{"compound": "B1 AlP", "method": "sX-LDA", "volume [Å³/atom]": 15.6}
{"compound": "SbCl5", "space_group": "P21/c", "system": "at 4 GPa", "method": "vdW-DF-cx", "mean electron effective mass [m_e]": 2.06}
{"compound": "Ti2Sb2TeSe", "space_group": "No. 44", "system": "external pressure of 1.5 GPa", "method": "HSE06", "calculated band gap [eV]": 0.00}
{"compound": "SrCo3O4", "space_group": "No. 65", "method": "WC", "remark": "doubtful: it includes the strain energy of another functional's geometry", "formation energy [eV/atom]": -1.26}
{"compound": "TaMo3SSe7", "space_group": "No. 6", "method": "rev-vdW-DF2", "formation energy [eV/atom]": -0.75}
{"compound": "NaGdO2", "space_group": "No. 166", "lab value": "NaGdO2 (I41/amd): volume = 14.28 Å³/atom (diffraction)", "method": "r2SCAN", "volume [Å³/atom]": 14.3}
{"compound": "Ru2Ni3Al3Si2", "space_group": "Amm2", "system": "+3% biaxial strain in the (001) plane, other dimensions held", "method": "PBEsol", "calculated band gap [eV]": 0.00}
{"compound": "CoO", "space_group": "No. 186", "method": "r²SCAN+SOC", "remark": "not the ground state", "net magnetic moment [μB/atom]": 1.49}
{"compound": "FeCuSb2O6", "space_group": "R3", "method": "PET-OMat-S (machine-learned potential)", "lowest optical phonon at the zone centre (negative if imaginary) [cm⁻¹]": 127.2}
{"compound": "CoAgInBi", "space_group": "Pmn21", "method": "PET-OMat-S (machine-learned potential)", "bulk modulus [GPa]": 65}
{"compound": "ScTaNb", "space_group": "No. 156", "method": "MACE-MPA-0 (machine-learned potential)", "bulk modulus [GPa]": 118}
{"compound": "Sr2AuBiO6", "space_group": "No. 12", "method": "PBEsol", "remark": "doubtful", "mean electron effective mass [m_e]": 0.68}
{"compound": "KRb5Ag2Br4", "space_group": "No. 12", "method": "PET-MAD-S 1.6 (machine-learned potential)", "lowest optical phonon at the zone centre (negative if imaginary) [cm⁻¹]": 22.21}
{"compound": "CoMn", "space_group": "No. 156", "system": "+1.2% (10-10) biaxial strain", "method": "r²SCAN-L", "density of states within about 0.2 eV of the Fermi level [states/eV per atom]": 1.137, "mean Fermi velocity [10⁵ m/s]": 2.727, "spin polarisation near the Fermi level [%]": -16.72, "largest spin moment on one atom [μB]": 1.527}
{"compound": "Lu2NiIrAl4", "space_group": "No. 38", "system": "+1.5% (010) biaxial strain", "method": "MS-PBEl", "calculated band gap [eV]": 0.00}
{"compound": "In2GaAs3", "space_group": "No. 12", "system": "-2% (001) biaxial strain", "method": "PBEsol", "remark": "doubtful", "shortest distance from Ga to its first shell of neighbours [Å]": 2.724, "longest distance from Ga to its first shell of neighbours [Å]": 3.299}
{"compound": "Li2LaSi2", "space_group": "No. 123", "method": "PET-OMAD-S (machine-learned potential)", "lowest optical phonon at the zone centre (negative if imaginary) [cm⁻¹]": 161.9}
{"compound": "MgHfZrAg", "space_group": "P4mm", "method": "HSE06", "calculated band gap [eV]": 0.00}
{"compound": "MgHg2Zn2S5", "space_group": "No. 20", "method": "PET-OMat-S (machine-learned potential)", "bulk modulus [GPa]": 58}
{"compound": "Mo6SnGe", "space_group": "No. 123", "method": "r2SCAN", "density [g/cm³]": 9.989, "mean distance to the nearest neighbour [Å]": 2.723, "lattice constant a [Å]": 4.367, "lattice constant c [Å]": 6.687, "mean distance from the Ge site to its 8 nearest neighbours [Å]": 2.695}
{"compound": "Ag2CdSiSeTe3", "space_group": "No. 39", "system": "Cm-type order, 42% pairs of dissimilar atoms", "method": "r2SCAN", "hole mass (harmonic mean over directions) [m_e]": 0.302, "energy relative to the Cm order with 50% unlike pairs [meV/atom]": 1.037}
{"compound": "SnCl3F3Si", "space_group": "C2/m", "method": "rVV10", "remark": "without LO-TO splitting", "highest zone-center phonon frequency [cm-1]": 586}
{"compound": "SnO", "space_group": "No. 29", "lab value": "SnO (P4/nmm): smallest direct gap = 2.27 eV", "method": "DSH", "calculated smallest direct gap [eV]": 3.068, "median energy of the optical transitions [eV]": 5.335}
{"compound": "SnGePb6", "space_group": "No. 25", "system": "external pressure of 0.5 GPa", "method": "LDA", "calculated band gap [eV]": 0.00}
{"compound": "SrAuSeF", "space_group": "No. 129", "method": "LC-ωPBE", "calculated band gap [eV]": 6.15}
{"compound": "Ta3NbW2Cu2", "space_group": "No. 25", "method": "r2SCAN", "density of states within about 0.2 eV of the Fermi level [states/eV per atom]": 0.843}
{"compound": "ZnY2Cu2", "space_group": "No. 127", "method": "PBEsol", "lowest optical phonon at the zone centre (negative if imaginary) [cm⁻¹]": 48.06}
{"compound": "WSi4C5", "space_group": "No. 156", "method": "PET-MAD-S 1.6 (machine-learned potential)", "volume [Å³/atom]": 10.8}
{"compound": "LuClAt2", "space_group": "No. 160", "method": "r²SCAN+D3(BJ)", "remark": "doubtful", "mean electron effective mass [m_e]": 0.54}
{"compound": "MoCo2Al3", "space_group": "No. 123", "method": "mBEEF", "volume [Å³/atom]": 12.4}
{"compound": "SnSb4Se7", "space_group": "No. 164", "method": "BEEF-vdW", "mean electron effective mass [m_e]": 0.18}
{"compound": "CsBiS2", "space_group": "No. 160", "method": "PBEsol", "hole mass (harmonic mean over directions) [m_e]": 1.380, "shear modulus (Hill average) [GPa]": 20.80, "Young's modulus (Hill average) [GPa]": 53.21, "elastic constant C11 [GPa]": 65.34, "elastic constant C12 [GPa]": 25.94}